DFT results

When RbI (Fm-3m) at ambient pressure is measured, the shear modulus is 5.03 GPa. When RbI (NaCl structure, Fm-3m) at ambient pressure is measured, the Young's modulus is 13.04 GPa (polycrystal, 298 K, Voigt-Reuss-Hill average of single-crystal constants, from single-crystal elastic constants). When NaCl-type rubidium iodide (pressurized to 1 GPa) is calculated with GGA-PBE, the isotropic shear modulus μ (Hill approximation) is 5.61 GPa, the modulus of elasticity (Hill average) is 14.87 GPa and the enthalpy with the P63/mmc phase taken as zero is -20.22 meV/atom.